Simulation summary

When Ag2ZnSnSTe3 (space group Cm) (+1% biaxial strain in the (001) plane) is calculated with HSE06, the calculated energy band gap is 0.4 eV. We ran LAK on ZrS (space group P4/nmm) (+3% biaxial strain in the (110) plane, other dimensions held) and found that its calculated energy band gap is 0.0 eV. Measurements on unstrained ZrS (NaCl type, Fm-3m) find a band gap of 0 eV (a metal, no gap). We ran MACE-MPA-0 (machine-learned potential) on PbGe3S2Te2 (space group R-3m) and found that its E_f is -0.2 eV/atom. We ran PET-OMat-S+D3(BJ) (machine-learned potential) on half-Heusler TiNiPb (space group F-43m) and found that its average volume per atom is 18 Å³ per atom. We ran PBEsol on CuAg (space group P21/m) and found that its theoretical density is 10.12 g/cc, its average nearest-neighbor distance is 2.632 angstrom, its unit cell dimension a is 2.732 angstrom, its unit-cell parameter b is 4.432 angstrom, its unit-cell edge length c is 4.646 angstrom and its angle β between the conventional lattice vectors a and c is 91.06 deg. Measurements on CuAg (amorphous) find a density of 9.75 g/cm³ (metallic glass). We ran SevenNet-l3i5 (machine-learned potential) on MnCu14Sn (space group P4/mmm) and found that its elastic constant C44 is 54.49 GPa, its ν (Hill average) is 0.383, its longitudinal sound speed in the polycrystalline material is 4.609 km/s, its transverse sound velocity v_t of the polycrystalline aggregate is 2.008 km/s and its elastic-constant Debye temperature T_D is 289.6 K. We ran TM on Ba3SrZn3Br14 (space group P31m) (remark: doubtful: it includes the strain energy of another functional's geometry) and found that its E_f is -1.8 eV/atom. We ran mBEEF on VIn3O6 (space group R3) (magnetic moments reversed on every other (0001) plane) and found that its maximum site-projected spin moment is 1.889 μ_B. When B2 LuZn (space group Pm-3m) is calculated with r²SCAN+D3(BJ), the density of electronic states g(E) within roughly 0.2 eV on either side of the Fermi level is 0.625 states/eV per atom and the mean Fermi velocity ⟨v_F⟩ is 5.438 10⁵ m/s. We ran PET-OMat-S (machine-learned potential) on NiAu5 (space group C2/m) and found that its average volume per atom is 17 Å³ per atom. When Si4Ge3Sn (space group Amm2) (at 1 GPa) is calculated with GAM, the average volume per atom is 23 Å³ per atom. When hexagonal hafnium diboride (uniaxially strained by +1% along [0001]) is calculated with PBEsol, the lowest optical-branch frequency at the BZ center (negative for an imaginary mode) is 444.3 cm-1. When HfS2Br2 (space group C2/m) (biaxially strained by +4.5% in the (001) plane) is calculated with r²SCAN+D3(BJ), the average volume per atom is 28 Å³ per atom. We ran MACE-MPA-0 (machine-learned potential) on In4AlP3Bi2 (space group I-4m2) and found that its bulk modulus is 55 GPa. We ran WC on scheelite-type calcium molybdate (space group I41/a) and found that its calculated energy band gap is 3.2 eV. Measurements on CaMoO4 (I41/a) find a band gap of 3.87 eV (powder, optical band gap). We ran r2SCAN on Rb3RhH6 (space group Fm-3m) and found that its E_f is -0.4 eV/atom. When Hf6Sb2As (space group P-62m) is calculated with r²SCAN+SOC, the density of electronic states g(E) within roughly 0.2 eV on either side of the Fermi level is 0.775 states/eV per atom. When RuNiCuAl (space group P4mm) is calculated with r²SCAN+rVV10 (remark: doubtful: it includes the strain energy of another functional's geometry), the E_f is -0.1 eV/atom. We ran SCAN+rVV10 on MgTaCoAu (space group P4mm) and found that its density of electronic states g(E) within roughly 0.2 eV on either side of the Fermi level is 0.739 states/eV per atom and its mean Fermi velocity ⟨v_F⟩ is 3.451 10⁵ m/s. When K2PbF2I4 (space group I4/mmm) is calculated with HSE06, the calculated minimum direct energy gap is 1.257 eV and the hole effective mass (harmonic mean over directions) is 0.811 m_e. When ScInS3 (space group P2/m) is calculated with HSE06, the theoretical density is 2.954 g/cc, the average nearest-neighbor distance is 2.399 angstrom, the unit cell dimension a is 5.821 angstrom, the unit-cell parameter b is 4.035 angstrom, the unit-cell edge length c is 12.26 angstrom and the angle β between the conventional lattice vectors a and c is 90.75 deg. We ran HISS on RhPdIn2 (space group Fm-3m) and found that its average volume per atom is 17 Å³ per atom. When RbYbSe2 (space group R-3m) (+1% (0001) biaxial strain, out-of-plane dimension fixed) is calculated with HSE06 (remark: 4f levels left out), the calculated minimum direct energy gap is 3.608 eV and the E_strain is 1.810 meV/atom. When Sn6AlGaN2 (space group Amm2) is calculated with LDA, the calculated energy band gap is 0.0 eV.